Simulation summary

At the DFT-PBEsol level, AlAuO2 (Pna2_1) (keeping the AgAlO2 lattice) shows a calculated smallest direct gap of 1.071 eV.
At the GW (G0W0 from r2SCAN) level, Ca3HfSnO7 (I4mm) shows a calculated smallest direct gap of 5.409 eV.
At the SOGGA level, Co2Si3W (P-4m2) (+1.6% equibiaxial strain in (001), other strain components zero) shows a calculated smallest direct gap of 0.408 eV.
At the HISS level, Bi2O4Zn (C2/m) shows a calculated smallest direct gap of 3.659 eV.
At the DFT-HSE06 level, chalcopyrite magnesium silicon arsenide ((100)-plane biaxial strain: -4.5%) shows a calculated smallest direct gap of 1.509 eV, a median optical transition energy of 5.181 eV, a strain-induced change in total energy of 31.99 meV atom⁻¹ and a direction-averaged in-plane stress σ_ip (positive for tension) of -5.078 GPa. When unstrained MgSiAs2 (I-42d) is measured, the optical gap is 1.83 eV (at an unstated temperature).
At the rVV10 level, C4H4FN3O (P2_1/c) (under an applied pressure of 2 GPa) shows a calculated smallest direct gap of 3.126 eV.
According to DFT-HSE06, monoclinic indium niobate has a calculated smallest direct gap of 4.941 eV and a median optical transition energy of 8.857 eV.
According to LAK, Ge6Se8Sn (R-3) has a calculated smallest direct gap of 0.718 eV.
According to PBEsol+D3, ordered Mg0.5Hg0.5Te (Pmn2_1) (under uniaxial strain of +0.75% in the [010] direction) has a calculated smallest direct gap of 0.691 eV.
According to r2SCAN+D3(BJ), C11H17NO3 (P1) (under uniaxial strain of +1.5% in the [001] direction) has a calculated smallest direct gap of 4.647 eV.
At the mBEEF level, C6H22Br4N2Sn (P-1) (keeping the C6H22Cl4N2Sn lattice) shows a calculated smallest direct gap of 4.625 eV.
According to DFT-r2SCAN, K2NaO9Ta3 (P-3m1) ((0001)-plane biaxial strain: -1.6%) has a calculated smallest direct gap of 2.892 eV.
At the DFT-PBEsol level, AsBa2BiZn (P2_1/m) ((010)-plane biaxial strain: -2%) (remark: doubtful: the gap is so narrow that the bands may be crossed or inverted) shows a calculated smallest direct gap of 0.071 eV.
According to evGW0@PBEsol, iodine pentafluoride (IF5) (Cmc2_1) (under an applied pressure of 4 GPa) has a calculated smallest direct gap of 8.251 eV.
According to SCAN, layered perovskite strontium orthotitanate ([110]–[001] shear strain: +4.5%) has a calculated smallest direct gap of 2.535 eV.
At the HSE06+D3(BJ) level, Pt2S2SeTe (P21/m) shows a calculated smallest direct gap of 1.018 eV.
According to DFT-PBEsol, CaTiAs2O8 (C2/m) (on the lattice of CaTiP2O8) has a calculated smallest direct gap of 2.031 eV.
At the DFT-HSE06 level, tantalum(V) oxide (Ta2O5) (C2/m) shows a calculated smallest direct gap of 4.891 eV and a directionally averaged hole effective mass (harmonic mean) of 1.246 m_e. Measurements on Ta2O5 (Amm2) find a band gap of 4.0 eV (powder, diffuse reflectance).
At the SCAN level, Ca6HfS8 (Fm-3m) (under uniaxial strain of +3% in the [111] direction) shows a calculated smallest direct gap of 2.648 eV.
At the RS-DDH level, Cs3KRb2O6 (Imm2) (+2.4% biaxial strain in the (001) plane) shows a calculated smallest direct gap of 4.487 eV.
According to B3LYP, MgHg2Be2S5 (I-4m2) has a calculated smallest direct gap of 2.706 eV.
At the PBE0 level, barium titanium selenide (BaTiSe3) (P3m1) shows a calculated smallest direct gap of 1.982 eV. When BaTiSe3 (P31c) is measured, the band gap is 0.2 eV (lowest absorption edge in polarised infrared transmission).
At the evGW@r2SCAN level, La4O12Ti3 (R-3) shows a calculated smallest direct gap of 5.636 eV. In the lab, it shows a band gap of 3.95 eV (powder, diffuse reflectance onset).
At the r2SCAN0 level, ordered In0.375Ga0.125Al0.5Sb0.125As0.875 (Pm) ((100)-plane biaxial strain: +3.6%) shows a calculated smallest direct gap of 1.445 eV.